First-principles data

Within DFT (PBEsol), PdAu (R-3m) (remark: doubtful) is found to have a near-Fermi-level density of states (DOS, window half-width ≈ 0.2 eV) of 0.656 states/eV per atom.

hexagonal tantalum tungsten oxide (TaWO4) (P-6m2) (under biaxial strain of +0.75% in the (0001) plane) was studied in rVV10, where its atomic volume equals 12 Å³/atom.

Within MACE-MPA-0 (machine-learned potential), Nb4CN3 (Amm2) (Amm2 order) is found to have an atomic volume of 11 Å³/atom.

Within PET-OMat-S (machine-learned potential), tetragonal RhPtAl2 intermetallic (P4/mmm) is found to have an elastic tensor component C11 of 193.8 GPa, an elastic tensor component C12 of 214.6 GPa, an elastic tensor component C13 of 141.6 GPa, an elastic tensor component C33 of 294.6 GPa and an elastic tensor component C44 of 87.20 GPa.

When unstrained Ti (P63/mmc) is measured, the volume is 17.64 Å³/atom (diffraction). alpha-titanium (P6_3/mmc) ([1-100] axis strained uniaxially by +1.5%) was studied in GFN1-xTB (tight binding), where its atomic volume equals 18 Å³/atom.

Within r2SCAN meta-GGA, WSiAs (P4/nmm) is found to have a frequency of the lowest Γ-point optical mode (negative values denote imaginary frequencies) of 115.6 1/cm.

Within SevenNet-0 (machine-learned potential), Ta3VO10 (Pm) (+2% biaxial strain in the (001) plane) is found to have an atomic volume of 14 Å³/atom.

rhombohedral manganese(II) sulfide (R-3m) (biaxially strained by +1.6% in the (0001) plane, cell otherwise fixed) was studied in SevenNet-0 (machine-learned potential), where its strain energy equals 3.588 meV/atom and its mean in-plane normal stress in the tension-positive convention equals 2.074 GPa.

Within DFT-LDA, hcp gold is found to have an average band velocity magnitude at E_F of 12.47 10⁵ m/s.

Within DFT (PBE), tetragonal scandium vanadium thallium carbide (Sc3V3Tl2C2) (P-4m2) (under biaxial strain of -0.5% in the (110) plane) is found to have an ε_⊥ (normal to the (110) plane) of 0.331 %.

Within DFT (PBEsol), orthorhombic calcium cerium copper oxide (CaCeCuO4) (Aem2) is found to have a near-Fermi-level density of states (DOS, window half-width ≈ 0.4 eV) of 0.361 states/eV per atom.

monoclinic W2PtNi intermetallic (C2/m) was studied in DFT (PBE), where its formation energy per atom equals 0.1 eV per atom.